r2SCAN+rVV10 run on VMo2TaSe8 (space group P3m1, no. 156), uniaxially strained by +0.75% along [11-20] finished: V/N = 21 Å3/atom
TASK run on Zr2Ti5C3N4 (space group R3m, no. 160), +1.2% (0001) biaxial strain finished: electronic density of states near the Fermi level (within about 0.4 eV) = 0.297 states/eV per atom
HSE06+D3 run on niobium oxide dibromide (NbOBr2) (space group C2, no. 5) (remark: doubtful) finished: electron effective mass = 0.94 m₀
RPA@r2SCAN run on Ti5W (space group P6/mmm) finished: heat of formation = 0.1 eV per atom
PET-OMat-S (machine-learned potential) run on Ca5Ga4Sn (space group P4/mmm) (remark: doubtful: it relaxed to a cell whose proportions differ from the given one's by over 8%) finished: V/N = 26 Å3/atom
PBEsol run on LiNbIrAl (space group F-43m) finished: lowest optical-branch frequency at the BZ center (negative for an imaginary mode) = 197.4 cm⁻¹
TASK run on silicon diselenide (SiSe2) (space group I-42d, no. 122), pressure: 6 GPa finished: direction-averaged hole mass m_h (harmonic mean) = 0.471 m₀
LDA run on LuIrAl (space group P-62m), -2.4% biaxial strain in the (0001) plane finished: electronic density of states near the Fermi level (within about 0.2 eV) = 0.757 states/eV per atom
HSE06 run on Hf2V7C6 (space group P1, no. 1) finished: electronic density of states near the Fermi level (within about 0.4 eV) = 0.274 states/eV per atom
r2SCAN run on Na4Si3Ge (space group Pmm2, no. 25), under biaxial strain of +1% in the (010) plane, other dimensions fixed finished: average nearest-neighbor distance ⟨d_NN⟩ = 2.737 Å, min. Na–1NN distance = 3.114 Å, largest Na–ligand distance in the first coordination shell = 3.861 Å
LDA run on Sc3AlN4 (space group P21/m) (remark: doubtful: it includes the strain energy of another functional's geometry) finished: total energy with respect to the P2/m-ordered phase = -22.12 meV atom⁻¹
PBEsol run on RuCo2NiGe2 (space group P3m1, no. 156) finished: total magnetic moment per atom = 0.1 μB per atom
PBEsol run on cadmium sulphide (CdS) (space group R3m, no. 160), pressure: 4.5 GPa finished: V/N = 23 Å3/atom [expt.: CdS (F-43m) at ambient pressure: volume 24.81 Å³/atom (diffraction)]
LDA run on LaPd4Al (space group Cmmm) finished: electronic density of states near the Fermi level (within about 0.2 eV) = 0.313 states/eV per atom
r2SCAN+rVV10 run on AlSbSe4 (space group C2/m, no. 12) finished: electronic density of states near the Fermi level (within about 0.2 eV) = 0.363 states/eV per atom
r2SCAN+rVV10 run on Ni2CuIn5 (space group Imm2), at 16 GPa finished: electronic density of states near the Fermi level (within about 0.2 eV) = 0.321 states/eV per atom
OFR2 run on Zr4IrPdP2 (space group Pm, no. 6) (remark: doubtful: it includes the strain energy of another functional's geometry) finished: heat of formation = -1.1 eV per atom
HSE06 run on Ti10B5CSi4 (space group Pm, no. 6), uniaxially strained by +1% along [100] finished: theoretical band gap = 0.0 eV
HSE06 run on PbNb2S6 (space group P-31m) finished: theoretical band gap = 0.5 eV
HSE06 run on KRb3Li4Te4 (space group Fmm2) finished: theoretical band gap = 3.1 eV
WC run on iron monosilicide (FeSi) (space group P63/mmc, no. 194), starting model isostructural with NiAs (remark: doubtful) finished: total magnetic moment per atom = 0.2 μB per atom [expt.: FeSi (phase not stated): saturation moment per atom 0.1 μB (5 K, disordered alloy, per Fe atom, magnetisation measurements)]
MACE-MPA-0 (machine-learned potential) run on Ta4CoCu3Al4 (space group Amm2, no. 38) finished: G_H = 89.65 GPa, aggregate Young's modulus Y (VRH) = 231.7 GPa, polycrystalline Poisson's ratio ν (Hill average) = 0.292, longitudinal sound velocity v_l (polycrystalline) = 5.424 km s⁻¹, aggregate shear-wave velocity V_S = 2.938 km s⁻¹, θ_D from elastic constants = 401.1 K
LAK run on Pt3O4 (space group Pm-3n) finished: electronic density of states near the Fermi level (within about 0.4 eV) = 0.613 states/eV per atom
PET-MAD-S 1.6 (machine-learned potential) run on In4NPBi2 (space group P3m1, no. 156) (remark: without LO-TO splitting) finished: highest phonon wavenumber at q = 0 (without LO–TO splitting) = 509 cm⁻¹